1. Zn₂TeS (space group Cm): DFT-HSE06 calculated smallest direct band-gap energy Eg,dir 2.10 eV
2. Y₃ONS₂ (space group C2/m): DFT-HSE06 calculated smallest direct band-gap energy Eg,dir 3.38 eV, calculated band gap including spin-orbit coupling 3.26 eV, density 4.44 g/cc, energy above the lowest-energy combination of other phases 8 meV per atom
3. Ba2Zr3S8 (space group C2/m): DFT-HSE06 calculated smallest direct band-gap energy Eg,dir 2.52 eV, calculated band gap including spin-orbit coupling 2.38 eV
4. Fe3Si2O8 (space group P21/c): DFT-HSE06 calculated smallest direct band-gap energy Eg,dir 1.43 eV
5. HgN₃ (space group P2₁/c): DFT-HSE06 calculated smallest direct band-gap energy Eg,dir 3.14 eV, calculated band gap including spin-orbit coupling 3.02 eV
6. HfLa₂Se₅ (space group Pnma): DFT-HSE06 calculated smallest direct band-gap energy Eg,dir 1.42 eV
7. Ba6Sc2Al4O15 (space group P2/c): DFT-r2SCAN calculated smallest direct band-gap energy Eg,dir 4.38 eV
8. RuBi₃O₇ (space group C222₁): DFT-HSE06 calculated smallest direct band-gap energy Eg,dir 1.10 eV
9. hexagonal ZnTe (space group P6₃mc): DFT-HSE06 calculated smallest direct band-gap energy Eg,dir 2.18 eV, calculated band gap including spin-orbit coupling 1.87 eV, density 5.51 g/cc, energy above the lowest-energy combination of other phases 6 meV per atom [measured: ZnTe (F-43m): density = 5.6 g/cm³; ZnTe (P63mc): band gap = 2.3 eV (nanostructure, micro-photoluminescence of single nanowires at room temperature)]
10. MgNaF₃ (space group Pnma): DFT-HSE06 calculated smallest direct band-gap energy Eg,dir 9.51 eV
11. monoclinic Y2O3 (space group C2/m): DFT-HSE06 calculated smallest direct band-gap energy Eg,dir 5.83 eV [measured: Y2O3 (Ia-3): band gap = 5.6 eV (approximate value)]
12. Ga₃Ba₃N₅ (space group C2/c): DFT-HSE06 calculated smallest direct band-gap energy Eg,dir 2.59 eV, calculated band gap including spin-orbit coupling 2.55 eV
13. WMg₃O₆ (space group R3): DFT-HSE06 calculated smallest direct band-gap energy Eg,dir 5.02 eV
14. Ga₂SiI₈ (space group C2/m): DFT-HSE06 calculated smallest direct band-gap energy Eg,dir 2.61 eV
15. NdLaTe₃ (space group Pnma): DFT-HSE06 (remark: 4f levels left out) calculated smallest direct band-gap energy Eg,dir 0.48 eV
16. Pt₄SeS₃ (space group P4̄m2): DFT-HSE06 calculated smallest direct band-gap energy Eg,dir 1.63 eV, density 10.26 g/cc, energy above the lowest-energy combination of other phases 11 meV per atom
17. InScS₃ (space group P2₁/m): DFT-HSE06 calculated smallest direct band-gap energy Eg,dir 2.78 eV
18. AlCd₂CuS₄ (space group Pmn2₁): HSE06+D3 calculated smallest direct band-gap energy Eg,dir 2.51 eV, calculated band gap including spin-orbit coupling 2.50 eV, density 4.38 g/cc, energy above the lowest-energy combination of other phases 12 meV per atom
19. GaCu₂BO₄ (space group I4̄): HSEsol calculated smallest direct band-gap energy Eg,dir 1.79 eV, calculated band gap including spin-orbit coupling 1.58 eV, density 5.92 g/cc
20. GaLa₃O₆ (space group Cmc2₁): r²SCANh calculated smallest direct band-gap energy Eg,dir 5.43 eV, density 6.15 g/cc, energy above the lowest-energy combination of other phases -6 meV per atom
21. Al₄CdSb₄S (space group R3m): DFT-HSE06 calculated smallest direct band-gap energy Eg,dir 1.35 eV, density 4.29 g/cc, energy above the lowest-energy combination of other phases 7 meV per atom
22. wurtzite GaN (space group P6₃mc): DFT-HSE06 calculated smallest direct band-gap energy Eg,dir 3.21 eV [measured: band gap = 3.4 eV (hexagonal)]
23. Cs₃BP₂ (space group C2/c): HSE06+D3 calculated smallest direct band-gap energy Eg,dir 2.58 eV, calculated band gap including spin-orbit coupling 2.53 eV, density 3.78 g/cc, energy above the lowest-energy combination of other phases -83 meV per atom [measured: Cs3BP2 (phase not stated): density = 3.548 g/cm³ (single crystal, calculated from X-ray cell)]
24. GaCdCuTe₃ (space group Cm): r²SCAN+rVV10 calculated smallest direct band-gap energy Eg,dir 0.35 eV